Within PET-OMat-S (machine-learned potential), C3Ge4Si7 (space group R3m, rhombohedral) is found to have a softest optical mode frequency at q = 0 (negative if unstable) of 49.77 1/cm.

As2In4NP (space group P-42m, tetragonal) (under 1 GPa pressure) was studied in DFT (r2SCAN) (remark: doubtful), where its density of states within about 0.2 eV of the Fermi energy equals 0.036 states/eV per atom.

Within WC, Hf2N5W2 (space group C2/m, monoclinic) is found to have a density of states within about 0.2 eV of the Fermi energy of 0.206 states/eV per atom.

Within DFT (PBE), Cd3Ga2SnO8 (space group Cm) (+2% biaxial strain in the (100) plane) is found to have a mean atomic volume of 13.7 Å³/atom.

Cl3Sn (space group P-31m, trigonal) was studied in MACE-MPA-0 (machine-learned potential) (remark: doubtful: it includes the strain energy of another functional's geometry), where its formation energy from the elements equals -0.97 eV per atom.

MgO8W2Zn (space group P2, monoclinic) was studied in DFT (r2SCAN), where its direction-averaged hole mass m_h (harmonic mean) equals 2.319 m0.

Experimentally, CdSe (P63mc) has a volume of 28.05 Å³/atom (diffraction). Within Stillinger-Weber (force field), wurtzite CdSe is found to have a mean atomic volume of 27.7 Å³/atom.

A two-dimensional (2D) nanosheet of Sc2SeTe2 was studied in DFT (PBE), where its cell parameter a equals 4.062 Å, its average nearest-neighbor distance equals 2.795 Å, its out-of-plane distance between the outermost atoms equals 6.702 Å, its minimum first-shell coordination distance d_min of Se equals 2.641 Å and its longest Se–neighbour distance in the first coordination sphere equals 2.641 Å.

Experiment gives AgBr (Fm-3m) a band gap of 2.5 eV (powder, UV-vis diffuse reflectance). Within DFT (PBEsol), rock-salt AgBr (space group Fm-3m, cubic) is found to have a computed band gap E_g of 0.49 eV.

Within LAK, CGeInV (space group R3m, rhombohedral) (remark: doubtful: it includes the strain energy of another functional's geometry) is found to have a formation energy from the elements of 0.60 eV per atom.

Within DFT (PBE), CGe2O6 (space group C222, orthorhombic) (under 5 GPa pressure) is found to have a longest C–neighbour distance in the first coordination sphere of 1.381 Å and a ΔV/V of -4.235 %.

AuLiTe (space group P63/mmc, hexagonal) was studied in BLYP (remark: doubtful: it relaxed to a cell whose proportions differ from the given one's by over 8%), where its formation energy from the elements equals -0.53 eV per atom.

MgO4Zn3 (space group Cm, monoclinic) ((100) plane strained biaxially by +1.2%) was studied in DFT (PBE) (remark: doubtful: it includes the strain energy of another functional's geometry), where its strain energy equals -3.288 meV/atom.

A two-dimensional (2D) nanosheet of Cl6IrRu (uniaxially strained by +1% along a shortest lattice vector) was studied in DFT (PBEsol), where its E_vac − E_F equals 5.82 eV.

Measurements on unstrained LaAlO3 (perovskite) find a band gap of 5.6 eV (d-state bandgap). Within GW (G0W0@PBE), cubic LaAlO3 (space group Pm-3m) (+1.2% biaxial strain in the (111) plane) is found to have a computed band gap E_g of 4.71 eV.

Within DFT (PBEsol), GePd4Pt (space group P-6m2, hexagonal) is found to have a density of states within about 0.2 eV of the Fermi energy of 0.810 states/eV per atom.